Calculated properties

MACE-MPA-0 (machine-learned potential) run on Sr2ScNbO6 (Amm2) finished: bulk modulus = 123 GPa
PBEsol run on BaMoO3 (Pm-3m), using the BaPbO3 cell parameters finished: bulk modulus = 68 GPa
r2SCAN+D3(BJ) run on geikielite (magnesium titanate) finished: bulk modulus = 184 GPa; vs experimental value: bulk modulus 161 GPa (single crystal, high-pressure single-crystal X-ray diffraction)
MACE-MPA-0 (machine-learned potential) run on Ni2Si5 (P4/mmm) finished: bulk modulus = 128 GPa
SevenNet-0 (machine-learned potential) run on manganese (Fm-3m) finished: bulk modulus = 253 GPa; vs experimental value: Mn (I-43m): bulk modulus 119 GPa (298 K)
PBEsol run on SnSi5 (I-4m2) finished: bulk modulus = 82 GPa
PBEsol run on InGaAlP3 (P3m1) finished: bulk modulus = 78 GPa
SevenNet-0 (machine-learned potential) run on CoRh2Ni3Al6 (Pmm2) finished: bulk modulus = 160 GPa